Calculated properties

When SnGeBi4Te8 (space group Cm) (+3% uniaxial strain along [010], other dimensions held) is calculated with HSE06@PBE (remark: doubtful: the k-points may have missed a band edge, or a crossing of bands), the theoretical electronic band gap is 0.27 eV.
We ran PBEsol on Ru5Pt4 intermetallic (space group No. 139) (+3% strain applied along the [110] axis) and found that its volume per atom is 14.2 Å^3/atom.
When HfMnCoRh intermetallic (space group No. 216) (uniaxial strain ∥ [001]: +1%, transverse dimensions constant) is calculated with rMS-RPBEl, the near-Fermi-level density of states (DOS, window half-width ≈ 0.2 eV) is 0.382 states/eV per atom, the avg. Fermi velocity v_F is 4.215 10⁵ m/s, the spin polarisation of the electronic states near the Fermi level is 60.34 % and the largest on-site spin moment is 3.827 Bohr magnetons.
We ran HSE06 on AsInSeZn (space group No. 160) (biaxially strained by +3% in the (0001) plane) and found that its strong-absorption onset (α = 10 μm⁻¹) is 2.460 eV, its R(589 nm) is 25.96 %, its index of refraction at 589 nm is 3.047, its imaginary refractive index (589 nm) is 0.290, its index of refraction at 193 nm is 1.743 and its imaginary refractive index (193 nm) is 2.180.
We ran r2SCAN on BaSrPb2Te4 (barium strontium lead telluride) (space group No. 10) and found that its theoretical electronic band gap is 1.94 eV.
When Sc2FeAl4Ga2 intermetallic (space group No. 139) (fixed Sc2FeAl4Si2 cell) is calculated with PBEsol, the elastic constant C33 is 212.8 GPa, the elastic constant C44 is 33.89 GPa, the Voigt-Reuss-Hill Poisson ratio ν_VRH is 0.292, the v_L (polycrystal) is 6.411 km s⁻¹, the shear sound speed (polycrystalline) is 3.474 km s⁻¹ and the Debye temperature derived from elastic moduli is 455.3 K.
We ran HSE06 on a sheet of GeBiSbTe4 (+1.2% biaxial strain in its plane) and found that its theoretical electronic band gap is 0.54 eV.
We ran r2SCAN+rVV10 on beta-PbO (space group Pbcm) (at 1 GPa) and found that its theoretical electronic band gap is 2.33 eV. In the lab, PbO (massicot, Pbcm) at ambient pressure shows a band gap of 2.8 eV.
When AgCuS3Sc2Te (space group No. 8) is calculated with vdW-DF, the hole effective mass m_h* harmonically averaged over directions is 0.838 mₑ.
We ran PET-OMat-S (machine-learned potential) on SrCaAu2Sn2 intermetallic (space group No. 164) and found that its lowest optical-branch frequency at the BZ center (negative for an imaginary mode) is 27.68 cm^-1.
When NbCo8 intermetallic (space group No. 139) is calculated with SevenNet-l3i5 (machine-learned potential), the lowest optical-branch frequency at the BZ center (negative for an imaginary mode) is 115.1 cm^-1.
We ran PBEsol on MgAg2TeSe4 (space group Imma) (+1% biaxial strain in the (010) plane, other dimensions held) and found that its strain energy is 1.939 meV/atom and its average in-plane normal stress (+ tensile, − compressive) is 1.453 GPa.
We ran r2SCAN+rVV10 on SbS (space group P63/mmc) and found that its volume per atom is 22.3 Å^3/atom.
We ran AM05 on NbPt3 (space group I4/mmm) (-1.2% biaxial strain in the (001) plane) (remark: doubtful: the average over energy may be far from the value at the Fermi level itself, and can even change the other way) and found that its near-Fermi-level density of states (DOS, window half-width ≈ 0.2 eV) is 0.533 states/eV per atom.
When Pt5SSe8Te (space group No. 156) is calculated with rev-vdW-DF2, the theoretical electronic band gap is 0.00 eV.
When Cu2CdSnSeS3 (space group P1) is calculated with SevenNet-l3i5 (machine-learned potential), the E_f is -0.41 eV/atom.
When SSe3Sn2 (space group No. 31) is calculated with r2SCAN+rVV10 (remark: doubtful), the hole effective mass m_h* harmonically averaged over directions is 0.481 mₑ.
We ran r2SCAN on Ag2CuAlTe4 (silver copper aluminum telluride) (space group No. 82) and found that its near-Fermi-level density of states (DOS, window half-width ≈ 0.2 eV) is 0.688 states/eV per atom.
When Rb2LaReN4 (space group I-4) (on the lattice of K2LaReN4) is calculated with r2SCAN, the average electron effective mass is 0.74 mₑ.
When NiV2S4 (nickel vanadium sulfide) (space group No. 12) (fixed NiAl2S4 cell) is calculated with MACE-MPA-0 (machine-learned potential), the incompressibility is 34 GPa.
When fluorite-type NiSi2 is calculated with PBEsol, the volume per atom is 13.1 Å^3/atom. As measured, it has a volume of 13.17 Å³/atom (diffraction).
When Nb3PbC (niobium lead carbide) (space group No. 63) (fixed Nb3SnC cell) is calculated with r2SCAN, the mean NN distance is 2.323 Å and the average distance from the Pb site to its 8 nearest neighbors is 2.909 Å.
When LiAg2F4 (lithium silver fluoride) (space group No. 227) is calculated with r2SCAN, the volume per atom is 13.6 Å^3/atom.
When Zr6AlSnC2 (zirconium aluminum tin carbide) (space group No. 225) is calculated with PBEsol, the Voigt-Reuss-Hill Poisson ratio ν_VRH is 0.329, the v_L (polycrystal) is 5.809 km s⁻¹, the shear sound speed (polycrystalline) is 2.932 km s⁻¹ and the Debye temperature derived from elastic moduli is 372.0 K.